compound  symmetry  case  theory  remark  result  experimental value
Nb6Cu7  R-3m  -  r²SCAN  -  volume per atom 14 Å3/atom  -
monoclinic Pd5Si2(1 1 -2) slab  C2/c  -  r²SCAN  -  γ_surf 1.4 J m-2  -
pyrochlore Lu2V2O7(1 1 0) slab  -  -  r²SCAN+U  -  ionization potential 5.0 eV  -
CdZn4Se4S  Imm2  -  HSE06  -  calculated smallest direct gap 2.30 eV; calculated electronic band gap Eg with SOC included 2.19 eV  -
orthorhombic ZrRhZn  Cmcm  -  r²SCAN  -  formation energy from the elements -0.7 eV atom⁻¹  -
orthorhombic SrPdGa3(1 1 1) slab  Cmcm  -  GGA-PBEsol  -  WF 2.8 eV  -
Fe3GaAl2  Pmmm  -  r²SCAN  -  volumetric mass density 6.38 g cm⁻³; energy relative to the most stable decomposition products 47 meV per atom; E_coh per atom 4.17 eV atom⁻¹; electronic DOS g(EF) 0.22 per eV per atom  -
trigonal MgZn4Se5  P3m1  -  the study of doping limits (r²SCAN, against HSE06's band edges)  -  n-type doping limit below the conduction band minimum -0.14 eV; p-type pinning energy relative to the VBM -0.24 eV  -
tetragonal SrN2  I4/mmm  -  r²SCAN  -  bulk modulus K 75 GPa  bulk modulus = 78 GPa (298 K, synchrotron powder XRD in a diamond-anvil cell)
orthorhombic HgZn3Se4  Pmn21  antimony dopant on a selenium site  the study of a defect (r²SCAN+rVV10, against HSE06's band edges, with one trapped carrier's self-interaction removed)  -  ΔHf of the defect at EF = E_VBM + Eg/2 in its most favorable growth limit 1.74 eV; mid-gap defect formation energy minimised over sites and allowed chemical potentials 1.74 eV  -
AgI  F-43m  (110) surface  r²SCAN+rVV10  -  electron affinity χ from a semilocal functional 4.38 eV; semilocal ionization energy 6.13 eV  -
hexagonal KPtAs  P63/mmc  -  r²SCAN  -  volumetric mass density 6.58 g cm⁻³; energy relative to the most stable decomposition products 135 meV per atom; E_coh per atom 3.65 eV atom⁻¹; electronic DOS g(EF) 0.74 per eV per atom  -
triclinic Hg8Cd3MoTe12  P1  -  r²SCAN+rVV10  -  magnetic moment per atom 0.0 μB per atom  -
monoclinic CsAuSnS3  C2/m  -  DD-RSH-CAM with spin-orbit coupling  -  calculated minimum direct energy gap less the fundamental gap with the dielectric-dependent range-separated hybrid DD-RSH-CAM 0.11 eV  -
Y8MoSi7O28  Cm  -  r²SCAN0  -  volume per atom 13 Å3/atom  -
orthorhombic ZnP  Pbca  -  r²SCAN+rVV10  -  bulk modulus K 89 GPa  -
cubic Hf3TiC4(1 0 0) slab  Pm-3m  -  r²SCAN  on the HfTiC2 side of (100), C next to Hf, H to C  energy of dissociatively adsorbed CH4 with adjacent fragments, using the r²SCAN functional 0.63 eV  -
chalcopyrite CdSnP2(1 1 0) slab  -  atoms: as cut  r²SCAN+rVV10  -  semilocal ionization energy 5.18 eV; electron affinity χ from a semilocal functional 4.37 eV  CdSnP2 (chalcopyrite, I-42d): electron affinity = 4.41 eV
monoclinic CsAsTe2  C2/c  -  r²SCAN+rVV10  -  formation energy from the elements -0.5 eV atom⁻¹  -
orthorhombic CaPtGa2  Cmcm  neutral gallium vacancy, μ_Ga at the Ga-rich limit  r²SCAN  -  E_form 1.6 eV  -
tetragonal Sr15ZnSn16O48  I-42m  -  HSE06  -  formation energy from the elements -2.2 eV atom⁻¹  -
Sr5Sn3  I4/mcm  -  r²SCAN  -  average vacancy-set energy 1.36 eV  -
orthorhombic TmBiO3  Ibca  -  r²SCAN  -  formation energy from the elements -2.6 eV atom⁻¹  -
triclinic C6H18B10O2  P-1  -  r²SCAN+rVV10  -  shear modulus G 7 GPa; elastic modulus 17 GPa  -